First-principles data

| Crystal | Space group | Case | Theory | Remark | Result | observed |
|---|---|---|---|---|---|---|
| Al5Ni2 | P6_3/mmc, hexagonal | neutral C interstitial, 28-atom supercell, Al-rich conditions | PET-OMat-S (machine-learned potential) | - | E_form 1.56 eV | - |
| Ge | P-3m1 | In substituting for Ge, 1 in 36 | PET-OMAD-S (machine-learned potential) | - | substitutional energy 0.55 eV | - |
| AlSc2InN4 | I4/mmm | Si substituting for N (next to 1 Al, 1 In and 4 Sc), 1 in 16 | PBEsol | doubtful | total magnetic moment per cell 0.110 μB; largest atomic spin magnetic moment 0.023 μB | - |
| SnHfSi2O8 | Fmm2, orthorhombic | - | PBE | doubtful: it includes the strain energy of another functional's geometry | heat of formation -2.51 eV/atom | - |
| PtBaGe(001) surface | P2_13, cubic | 10.3 Å thick film | PBE | - | DOS near EF (about ±0.2 eV) 0.575 states/eV per atom | - |
| NiPtGe2(100) surface | Pmn2_1, orthorhombic | 5.4 Å thick film | optB86b-vdW | - | E_vac − EF 4.74 eV | - |
| cuprite (Cu2O) | - | (111)-oriented surface, 9.8 Å thick film | PBE+D3 | - | computed band gap Eg 0.57 eV | bulk Cu2O (Pn-3m): band gap 2.17 eV (0 K) |
| MoSnS2Se2 | P3m1, trigonal | - | PBE+D3(BJ) | - | lattice parameter along the a axis 3.429 angstrom; lattice parameter c 12.22 angstrom | - |
| Pt2SeSTe2 | P3m1, trigonal | - | rev-vdW-DF2 | doubtful | DOS near EF (about ±0.4 eV) 0.370 states/eV per atom | - |
| Al3Cu2 | P-3m1, trigonal | - | PBEsol | - | lattice parameter along the a axis 4.101 angstrom; lattice parameter c 4.989 angstrom; mass per unit volume 4.754 g/cm^3; average nearest-neighbor distance 2.458 angstrom; shortest interatomic contact 2.448 angstrom | a = 4.106, c = 5.094 Å (powder) |
| SbAsS3 | Pmn2_1, orthorhombic | - | PBE+D3(BJ) | - | average electron effective mass 0.40 m0 | - |
| HInO2 | Pmn21 | (100) surface, 5.0 Å film | r2SCAN | - | electron affinity χ 4.36 eV | - |
| Nb2AsP | Imm2 | (010) surface, 3.4 Å film | optB88-vdW | doubtful: the gap is so narrow that the bands may be crossed or inverted | computed smallest direct gap 0.062 eV | - |
| NiPdGeSi(100) surface | Pmn2_1, orthorhombic | 10.0 Å thick film | PBE | - | surface formation energy 1.24 J m-2 | - |
| 2H-SnS2 | - | two-dimensional structure, 3 layers thick | LDA (VWN) | - | computed smallest direct gap 1.542 eV | bulk SnS2 (CdI2 type, P-3m1): smallest direct gap 2.88 eV (single crystal, forbidden direct transitions, optical absorption) |
| cubic diamond (C) | - | (111)-oriented surface, 16.4 Å film with H-terminated surfaces | HSE06 | - | computed smallest direct gap 3.239 eV | bulk C (diamond, Fd-3m): smallest direct gap 7.02 eV (single crystal, 295 K, type IIb, optical) |
| SnHfZn2O6 | R3, rhombohedral | Zn-site Ag (site 1 of 2), site fraction 1/8 | r2SCAN | - | total magnetic moment per cell 1 μB; largest atomic spin magnetic moment 0.388 μB | - |
| orthorhombic GeSe | - | two-dimensional structure, 3 layers thick | HSE06@PBE | - | electron affinity χ 3.43 eV | GeSe (Pnma): electron affinity 4.27 eV (ionisation energy less the band gap) |
| wurtzite CdSe(11-20) surface | - | 4.3 Å thick film | PBEsol | - | E_vac − E_VBM 5.91 eV | CdSe (P63mc): ionisation energy 6.65 eV |
| Cd3Se2S(010) surface | Cmc2_1, orthorhombic | 7.4 Å thick film | PBEsol | - | computed smallest direct gap 1.410 eV | - |
| GaTlSSe | - | neutral Tl-on-Ga antisite in a sheet, simulation box of 36 atoms | HSE06@PBE | - | electron affinity χ 4.73 eV | - |
| SnAgSc | P-62m, hexagonal | Ag-site Pb, 11.1% Pb-doped | LDA | - | DOS near EF (about ±0.4 eV) 0.487 states/eV per atom | - |
| ZrHfBr3Cl5 | P1, triclinic | - | optB88-vdW | doubtful | hole effective mass mh* harmonically averaged over directions 2.874 m0 | - |
| NiP(010) surface | Pbca, orthorhombic | 6.9 Å thick film | WC | doubtful: it includes the strain energy of another functional's geometry | surface formation energy 1.19 J m-2 | - |
| Zn4Ni3Cu | I4/mmm, tetragonal | biaxially strained by +1.6% in the (001) plane | PBEsol | - | lattice parameter along the a axis 5.351 angstrom | - |
| Ru2NbTi(110) surface | Fm-3m, cubic | 8.7 Å thick film | PBEsol | - | DOS near EF (about ±0.2 eV) 0.717 states/eV per atom | - |
| ordered Bi2S1.5Te1.5 | Cm, monoclinic | - | PBEsol | - | lattice parameter along the a axis 19.44 angstrom; b 4.180 angstrom; lattice parameter c 7.222 angstrom; mass per unit volume 7.503 g/cm^3; average nearest-neighbor distance 2.914 angstrom; conventional unit-cell parameter β 97.23 degrees | - |
| CrAsBr | R3m, rhombohedral | - | PBEsol | - | lattice parameter along the a axis 7.091 angstrom; lattice parameter c 17.05 angstrom | - |
| CuBaP | P6_3/mmc, hexagonal | - | PBE | - | DOS near EF (about ±0.2 eV) 0.157 states/eV per atom | - |
| ordered Sn0.5Ge0.5S2 | I4_1/a, tetragonal | two-dimensional structure, thickness 1 layer | LDA | - | electron affinity χ 4.63 eV | - |
| Al2PAs | Pmn21 | neutral Al vacancy (next to 3 As and 1 P), 32-atom cell | PBEsol+D3(BJ) | doubtful: the moment doesn't fit the electron count, so bands are partly filled on this k-mesh | total magnetic moment per cell 1.667 μB; largest atomic spin magnetic moment 0.120 μB | - |
| ZrGe | - | (10-10)-oriented film, about 10 Å thick, with silicon in place of the outermost germanium | PBEsol | doubtful | DOS near EF (about ±0.2 eV) 0.312 states/eV per atom | - |